[DFT-r2SCAN] rhombohedral barium titanate (space group R3m, #160), P = 10 GPa: a = 5.561 Å, c lattice constant = 6.811 Å, ρ = 6.369 g cm⁻³, avg. NN distance rNN = 2.129 Å, first-shell Ti bond distance (max.) = 1.966 Å, (V − V0)/V0 = -6.424 % [measured: BaTiO3 (R3m) at ambient pressure: a = 5.655, c = 6.953 Å (diffraction); BaTiO3 (tetragonal, P4mm) at ambient pressure: density 6.02 g/cm³ (calculated from crystal structure)]
[vdW-DF2] BaPbBr4 (space group P-1): average volume per atom = 41.4 Å³ per atom